Calculated properties

Formula; Space group; System; Theory; Remark; Mean atomic volume [Å3/atom]; experiment
HgZnSe2; P3m1; at 1.5 GPa; Stillinger-Weber (force field); -; 25; -
HfTi3O8; P2/m; -1% biaxial strain in the (001) plane; SevenNet-0 (machine-learned potential); -; 11; -
tetragonal HfZr₂Nb₂N₅; I4mm; at 5 GPa; PET-OMAD-S (machine-learned potential); -; 11; -
YNbO4; Cmmm; at 6 GPa; GGA-PBE; -; 13; YNbO4 (C2/c) at ambient pressure: volume 12.22 Å³/atom (diffraction)
K2PdC2; P-3m1; -2.25% biaxial strain in the (10-10) plane; GGA-PBEsol; -; 23; -
tetragonal WSeO₆; P4/mmm; -; PET-OMAD-S (machine-learned potential); -; 13; -
trigonal W₂Mo₂SeTe₇; P3m1; -1% biaxial strain in the (0001) plane; rev-vdW-DF2; -; 25; -
trigonal CdZn₂Se₃; P3m1; P3m1 order with 17% unlike pairs; MACE-MPA-0+D3(BJ) (machine-learned potential); -; 25; -
trigonal InAl₂As₂Sb; P3m1; -; GGA-PBEsol; -; 26; -
α-quartz GeO₂; P3₂21; -0.75% uniaxial strain along [1-100]; rigid-ion Morse (force field); -; 16; unstrained GeO2 (P3121): volume 13.54 Å³/atom (298 K, diffraction)
SnSiO4; C2; -3% biaxial strain in the (100) plane; SevenNet-l3i5 (machine-learned potential); -; 18; -
WC-type MoP; -; -; r2SCAN meta-GGA; -; 14; volume 14.35 Å³/atom (diffraction)
monoclinic TiSi₂O₆; C2; -; vdW-DF-C09; -; 13; -
tetragonal NbCo₂Ni; P4/mmm; -; SevenNet-0 (machine-learned potential); -; 12; -
GdScO3; P3m1; -; MACE-MPA-0 (machine-learned potential); -; 13; GdScO3 (Pnma): volume 12.47 Å³/atom (diffraction)
LiScAuSn; F-43m; -; PET-OMat-S (machine-learned potential); -; 19; -
orthorhombic PbSnTe₂; Pmm2; -; LAK; doubtful: it relaxed to a cell whose proportions differ from the given one's by over 8%; 38; -
monoclinic SnSi₂O₆; C2; -; GGA-PBE; -; 15; -
hexagonal Au₂In; P6₃/mmc; -; r2SCAN meta-GGA; -; 19; -
HgZnTe2; P3m1; -; Stillinger-Weber (force field); -; 31; -
alpha-Co; -; -; SevenNet-0 (machine-learned potential); -; 11; volume 11.07 Å³/atom (diffraction)
rhombohedral Rb₄CdAsP; R3m; -; r2SCAN meta-GGA; -; 42; -
rhombohedral Cu₇Al; R3̄m; -; GFN1-xTB (tight binding); -; 15; -
rhombohedral ordered AlP₀.₅Sb₀.₅; R3m; -; GGA-PBE; -; 25; -
tetragonal Rb₄KNaAu₂O₂; P4/mmm; -; PBEsol+D3; -; 28; -
rhombohedral BaHgF₄; R3̄m; at 4 GPa; GGA-PBEsol; -; 16; -
AgIn2; I4/mmm; -; GGA-PBEsol; -; 22; AgIn2 (I4/mcm): volume 22.17 Å³/atom (diffraction)
rock salt SrSe; Fm3̄m; +1% biaxial strain in the (001) plane; PET-MAD-S 1.6 (machine-learned potential); -; 31; unstrained SrSe (Fm-3m): volume 30.23 Å³/atom (diffraction)
Li3AlAs2Mo2O14; P-1; -1.2% uniaxial strain along [001]; GGA-PBE; -; 12; unstrained Li3AlAs2Mo2O14 (P-1): volume 11.31 Å³/atom (298 K, diffraction)
rhombohedral ordered Si₀.₅Ge₀.₅; R3m; -; GFN1-xTB (tight binding); -; 23; -
tetragonal HfSiO₄; I4̄m2; -0.75% biaxial strain in the (001) plane; DFT-LDA; -; 11; unstrained HfSiO4 (I41/amd): volume 10.73 Å³/atom (diffraction)
orthorhombic InOCl; Fddd; -; r2SCAN+D3(BJ)-ATM; -; 16; -